Simulation summary

- CoNi3Fe3Mn in Pmm2, no. 25, periodic 2/2 multilayer: r2SCAN+rVV10 near-Fermi-level density of states (DOS, window half-width ≈ 0.4 eV) 0.813 states/eV per atom, spin polarisation in the vicinity of the Fermi level -61.01 %, highest spin magnetic moment among all atomic sites 3.324 μB
- IrRu in P4/nmm, no. 129, periodic 2/2 multilayer: PBE+SOC near-Fermi-level density of states (DOS, window half-width ≈ 0.4 eV) 0.983 states/eV per atom
- TaNbCN in P321, 1 + 1 superlattice: r2SCAN+rVV10 near-Fermi-level density of states (DOS, window half-width ≈ 0.4 eV) 0.347 states/eV per atom
- Ba2TaSnO6 in P4/mmm: r2SCAN near-Fermi-level density of states (DOS, window half-width ≈ 0.4 eV) 0.152 states/eV per atom
- Pt in Fm-3m: revPBE near-Fermi-level density of states (DOS, window half-width ≈ 0.4 eV) 1.567 states/eV per atom
- Co3SiGe in P-6m2, 3 + 3 superlattice: PBEsol near-Fermi-level density of states (DOS, window half-width ≈ 0.4 eV) 1.017 states/eV per atom, spin polarisation in the vicinity of the Fermi level -33.16 %, highest spin magnetic moment among all atomic sites 0.762 μB
- CoFe2Ni in P-6m2, no. 187: r2SCAN near-Fermi-level density of states (DOS, window half-width ≈ 0.4 eV) 1.010 states/eV per atom, spin polarisation in the vicinity of the Fermi level -75.04 %, highest spin magnetic moment among all atomic sites 2.998 μB
- Zn2AuPtY2 in P4mm, no. 99, periodic 2/2 multilayer: PBE (remark: doubtful: the k-mesh, or the interpolation on it, may be too coarse) near-Fermi-level density of states (DOS, window half-width ≈ 0.4 eV) 0.427 states/eV per atom
- WN in P63/mmc, no. 194: PBE near-Fermi-level density of states (DOS, window half-width ≈ 0.4 eV) 0.342 states/eV per atom
- In2NAs in P3m1: LAK near-Fermi-level density of states (DOS, window half-width ≈ 0.4 eV) 0.135 states/eV per atom
- FeB in Pnma, no. 62: WC near-Fermi-level density of states (DOS, window half-width ≈ 0.4 eV) 0.781 states/eV per atom, spin polarisation in the vicinity of the Fermi level -65.12 %, highest spin magnetic moment among all atomic sites 1.168 μB; vs expt.: ordered moment 1.1 μB (for Fe, 4 K, magnetisation)
- PtNiCo2Fe2 in P4mm, no. 99, periodic 1/1 multilayer: r2SCAN near-Fermi-level density of states (DOS, window half-width ≈ 0.4 eV) 0.903 states/eV per atom, spin polarisation in the vicinity of the Fermi level -67.31 %, highest spin magnetic moment among all atomic sites 2.938 μB
- W2Ta2S3Te3Se2 in P3m1: vdW-DF near-Fermi-level density of states (DOS, window half-width ≈ 0.4 eV) 0.468 states/eV per atom
- TaNbW2Ge2Si6 in Pm, 1 + 1 superlattice: r2SCAN near-Fermi-level density of states (DOS, window half-width ≈ 0.4 eV) 0.237 states/eV per atom
- AlWTiC in P63mc, no. 186: RPBE near-Fermi-level density of states (DOS, window half-width ≈ 0.4 eV) 0.418 states/eV per atom
- Co2Mg2N in P4/mmm, no. 123: PBE (remark: not the ground state) near-Fermi-level density of states (DOS, window half-width ≈ 0.4 eV) 0.705 states/eV per atom, spin polarisation in the vicinity of the Fermi level -30.83 %, highest spin magnetic moment among all atomic sites 1.508 μB
- BiSb in P21/m, 4 + 4 superlattice: PBE (remark: doubtful: differences from other cells or methods may come from unequal k-meshes, smearings or other settings) near-Fermi-level density of states (DOS, window half-width ≈ 0.4 eV) 0.209 states/eV per atom
- Si6GeCSn4 in Pm, no. 6, periodic 1/1 multilayer: LAK near-Fermi-level density of states (DOS, window half-width ≈ 0.4 eV) 0.157 states/eV per atom
- Al4Cu2NbTi in P-4m2, no. 115: LAK near-Fermi-level density of states (DOS, window half-width ≈ 0.4 eV) 0.708 states/eV per atom
- 6R-TaSe2: rev-vdW-DF2 near-Fermi-level density of states (DOS, window half-width ≈ 0.4 eV) 0.540 states/eV per atom
- Au6ScMg in P-3m1, no. 164, periodic 2/2 multilayer: r2SCAN near-Fermi-level density of states (DOS, window half-width ≈ 0.4 eV) 0.422 states/eV per atom
- SnZrS2TeSe in P3m1, no. 156, periodic 2/2 multilayer: LDA near-Fermi-level density of states (DOS, window half-width ≈ 0.4 eV) 0.208 states/eV per atom
- NiCoSi4 in P4/nmm, no. 129, periodic 2/2 multilayer: PBEsol near-Fermi-level density of states (DOS, window half-width ≈ 0.4 eV) 0.200 states/eV per atom
- TaSSe in P-6m2, no. 187: SCAN (remark: doubtful) near-Fermi-level density of states (DOS, window half-width ≈ 0.4 eV) 0.615 states/eV per atom